Computed values

Formula; Symmetry; Case; Theory; Remark; Result; observed
calcite-type iron(II) carbonate; -; -; PET-OMat-S (machine-learned potential); -; V/N 10.2 Å^3/atom; volume 9.77 Å³/atom (diffraction)
Ga2PN; Ima2; C2 order; LDA; -; energy relative to the ordered P-4m2 structure 18.32 meV/atom; -
GeSnO3; Pm-3m, #221; -; PET-MAD-S 1.6 (machine-learned potential); -; "isotropic shear modulus μ (Hill approximation) 79.00 GPa; Young's modulus E in the Hill approximation 206.8 GPa; stiffness matrix element C11 329.5 GPa; stiffness matrix element C12 105.2 GPa; stiffness matrix element C44 62.28 GPa"; -
cubic perovskite NiTlF3; Pm-3m, #221; -; SevenNet-l3i5 (machine-learned potential); -; V/N 14.3 Å^3/atom; -
magnesium cadmium oxide (MgCd2O3); P-3m1, #164; +1% (0001) biaxial strain; PBEsol; -; V/N 11.9 Å^3/atom; -
Zn2SeTe; R3m; +1% uniaxial strain along [0001]; PBEsol; -; V/N 25.3 Å^3/atom; -
hafnium titanium vanadium nitride (HfTiVN3); P3m1, #156; -; r²SCAN; -; V/N 10.0 Å^3/atom; -
barium lead hafnium oxide (BaPbHf2O6); P4/mmm, #123; -; LAK; -; E_f -3.35 eV atom⁻¹; -
Ga2AlN3; P3m1; +2.4% biaxial strain in the (10-10) plane, other dimensions held; PBE; -; theoretical bandgap energy 1.77 eV; Ga2AlN3 (alloy, P63mc): band gap 4.09 eV (film, photoluminescence peak)
intermetallic Au2SnBi; P-6m2, #187; -; PBEsol; -; E_f -0.12 eV atom⁻¹; -
GeSi5N8; I-4; +1.6% biaxial strain in the (001) plane, other dimensions held; GFN1-xTB (tight binding); -; "elastic strain energy 7.395 meV/atom; mean biaxial stress (tension positive) 6.768 GPa"; -
ordered CdSe0.5Te0.5; R-3m, #166; -1.2% (0001) biaxial strain; PBEsol; -; "mean density of states in a window of roughly ±0.2 eV centred on EF 0.293 states/eV per atom; Fermi velocity averaged over the Fermi surface 5.251 10⁵ m/s; elastic strain energy 2.158 meV/atom; mean biaxial stress (tension positive) -1.100 GPa"; -
hafnium(IV) sulfide (HfS2); Fd-3m, #227; +1% (111) biaxial strain; PBE0@PBE; -; theoretical bandgap energy 2.23 eV; HfS2 (P-3m1): band gap 2.06 eV (an indirect gap, at 20 K, by optical transmittance and thermoreflectance, on a single crystal)
yttrium scandium gallium nitride (YScGaN3); Imm2, #44; at a pressure of 5 GPa; PBEsol; -; V/N 11.5 Å^3/atom; -
Ga2In2P3As; Pmm2, #25; -; PBEsol; -; theoretical lowest direct band-gap energy E_dir 0.530 eV; -
AlPO4; P63mc; +1.2% biaxial strain in the (0001) plane; PBE+D4; -; V/N 18.1 Å^3/atom; unstrained AlPO4 (P3221): volume 12.88 Å³/atom (298 K, diffraction)
MoSSe; P-6m2, #187; +0.75% (0001) biaxial strain; B3LYP; -; theoretical bandgap energy 1.40 eV; MoSSe (P3m1): optical gap 1.78 eV (film, 1 layer, 0 K, photoluminescence of the neutral exciton)
copper iron tin sulphide (Cu2FeSnS4); Fmm2, #42; -; PBE0; -; theoretical bandgap energy 1.92 eV; Cu2FeSnS4 (I-42m): band gap 1.3 eV
Ba2TiSnO6; Fm-3m; -; PBE; -; "theoretical density 6.468 g cm⁻³; mean nearest-neighbour distance 2.187 angstrom; a 8.202 angstrom; avg. NN distance at the Ba site (3 neighbors) 2.900 angstrom"; -
zirconium vanadium silicide (ZrVSi2); Pmmm, #47; using the TiVSi2 cell parameters; PBE; -; K0 212 GPa; -
B2PN; -; atomically thin sheet; AM05; -; ionization potential (IP) 4.91 eV; -
ordered Ge0.25Si0.75; R3m, #160; biaxially strained by +2.4% in the (0001) plane, cell otherwise fixed; PBE0; -; theoretical lowest direct band-gap energy E_dir 1.939 eV; -
WNb2CN2; Pm, #6; -; SCAN; doubtful: it includes the strain energy of another functional's geometry; E_f -0.73 eV atom⁻¹; -
ordered Ge0.25Si0.75O2; C2/m, #12; -1.6% (001) biaxial strain; PBEsol; -; lowest optical-branch frequency at the BZ center (negative for an imaginary mode) 201.1 cm⁻¹; -
Mg2SnSiN4; I-4; -0.75% biaxial strain in the (100) plane; r2SCAN+rVV10; -; theoretical bandgap energy 2.48 eV; -
LaLuAl2O6; I-42m; +2% biaxial strain in the (001) plane, other dimensions held; PBE+D4; -; orientationally averaged effective hole mass (harmonic average) 1.151 m0; -
HfSSe; R3m, #160; -; rev-vdW-DF2; -; "stiffness matrix element C33 34.85 GPa; stiffness matrix element C44 6.30 GPa; ν (Hill average) 0.282"; -
Sr2MnSn2O7; P-421m; -; PBE+U; -; theoretical E_CBM − E_VBM over the mesh k-points only (may exceed the true Eg, taken as 0 if below 0.1 eV) 1.01 eV; -
Ga3In3As5Sb; Pm, #6; applied [001]–[010] shear of +1.5%; HSE06; doubtful: the gap is so narrow that the bands may be crossed or inverted; theoretical lowest direct band-gap energy E_dir 0.144 eV; -
Cs2LiInBr6; P4/mmm; P4/mmm order with 33% unlike pairs; PBE; -; V/N 35.8 Å^3/atom; -
rock-salt TiN; Fm-3m; +1.5% uniaxial strain along [110]; r²SCAN; -; "mean density of states in a window of roughly ±0.2 eV centred on EF 0.400 states/eV per atom; Fermi velocity averaged over the Fermi surface 7.384 10⁵ m/s"; -
Pb4SeTe3; R-3m; +1.5% uniaxial strain along [11-20]; GFN1-xTB (tight binding); -; "elastic strain energy 1.102 meV/atom; uniaxial stress (+ tensile, − compressive) 0.809 GPa"; -